Computed values

We ran PBEsol on Bh CoPt (P-6m2, No. 187) and found that its volume is 13.1 Å³ per atom. As measured, CoPt (P4/mmm) has a volume of 13.34 Å³/atom (diffraction).